Calculated properties

## Mn2TiS6 (C2/m, No. 12), external pressure of 1 GPa
rev-vdW-DF2 results
density of states within about 0.2 eV of the Fermi level: 0.357 states/eV per atom
spin polarisation near the Fermi level: -22.65 %
largest spin moment on one atom: 2.600 μB

## InAuO2 (P63/mmc, No. 194)
LAK results
computed smallest direct gap: 1.637 eV

## In3AuP2Te2 (P-4m2, No. 115)
DFT (LDA) results
bulk modulus: 63 GPa

## Sr2FeTaO6 (P4/mmm)
vdW-DF-cx results
computed band gap: 0.00 eV
measured: Sr2FeTaO6 (alloy, Pnma): band gap = 2.08 eV (nanostructure, diffuse reflectance)